| crystal | space group | case | method | remark | result | experimental value |
|---|---|---|---|---|---|---|
| LaNi2Al5 | Immm | - | r²SCAN | - | enthalpy of formation -0.6 eV/atom | - |
| PSe2Zr2 | #166 | - | r2SCAN+rVV10 | - | calculated bandgap energy 0.0 eV | - |
| AsOsP | #31 | - | r²SCAN | - | calculated bandgap energy 0.9 eV | - |
| Al2Sr | #141 | - | PBE | - | density ρ 2.85 g/cm^3; ΔE vs. competing phases 58 meV/atom; cohesion energy 3.03 eV/atom; DOS at E_F 0.67 per eV per atom | Al2Sr (orthorhombic, Imma): density = 3.12 g/cm³ |
| La2CuInS5 | Cmc21 | - | PBE | - | enthalpy of formation -1.4 eV/atom | - |
| HfSeS | R3m | - | HSE06 | - | calculated bandgap energy 1.4 eV | - |
| CuF6Li4 | #12 | - | r²SCAN | the magnetic order is undecided | magnetic moment per atom 0.1 Bohr magnetons per atom | - |
| AlH4Th2 | #140 | - | r2SCAN+D4 | - | V/N 13 A^3/atom | - |
| Ca2O8Zr3 | #6 | - | an optimally tuned hybrid with spin-orbit coupling | - | calculated bandgap energy 6.0 eV | - |
| Bi3Sr2 | #139 | - | r²SCAN | - | V/N 37 A^3/atom | Bi3Sr2 (Pnna): volume = 35.03 Å³/atom (diffraction) |
| ordered RbNa0.5Li0.5O | #129 | - | r²SCAN | - | K_0 30 GPa | - |
| BCoW | #62 | - | r²SCAN | - | modulus of rigidity (G) 214.5 GPa; Young modulus 536 GPa | - |
| La4Sb5Zr | #87 | - | r²SCAN | - | magnetic moment per atom 0.0 Bohr magnetons per atom | - |
| BiCrO3 | R3c | - | a study of an altermagnet's splitting in HSE06 (with r2SCAN+U's k-mesh correction) | from a coarse k-mesh | average altermagnetic splitting ⟨ΔE⟩ from HSE06 0.042 eV | - |
| NaO4V2 | #12 | double counting: fixed, kelvin: 600 | PBEsol+DMFT at 600 K with a fixed double counting, paramagnetic | - | paramagnetic DMFT band gap 0.0 eV; DMFT mass renormalization 3.7; DMFT electronic specific heat coefficient per formula unit 95.8 mJ/(mol K²); largest PM-state long-lived site magnetic moment along one axis calculated with DMFT 1.3 μ_B; largest single-axis instantaneous local moment from dynamical mean-field theory 1.84 μ_B | - |
| CoF2 | #136 | - | r2SCAN+rVV10 | - | calculated bandgap energy 1.7 eV | - |
| O5Sc2SeSr3 | #123 | - | r²SCAN | - | enthalpy of formation -3.3 eV/atom | - |
| Cu3Ge4ReO12 | R-3 | transition: Curie | r2SCAN linear response, Monte Carlo | - | Curie temperature from linear response 260 K | - |
| AsCrSr | #129 | - | r²SCAN | - | density ρ 5.04 g/cm^3; ΔE vs. competing phases 77 meV/atom; cohesion energy 3.50 eV/atom; DOS at E_F 0.02 per eV per atom | - |
| B2CoHV2 | #127 | - | r²SCAN | - | enthalpy of formation -0.6 eV/atom | - |
| CrO7V2 | #2 | - | r²SCAN | - | density ρ 2.78 g/cm^3; ΔE vs. competing phases 41 meV/atom; cohesion energy 5.62 eV/atom | - |
| CrCuO3SSr2 | #129 | - | r²SCAN | - | enthalpy of formation -2.3 eV/atom | - |
| Ag2S | #63 | - | r2SCAN+rVV10 | - | density ρ 7.09 g/cm^3; ΔE vs. competing phases -46 meV/atom; cohesion energy 3.25 eV/atom | Ag2S (P21/c): cohesive energy = 3.03 eV per atom (heats of formation); Ag2S (phase not stated): density = 7.1 g/cm³ (argentite or acanthite, polymorph not distinguished) |
| Ir2La2Y | #127 | - | r²SCAN | - | magnetic moment per atom 0.0 Bohr magnetons per atom | - |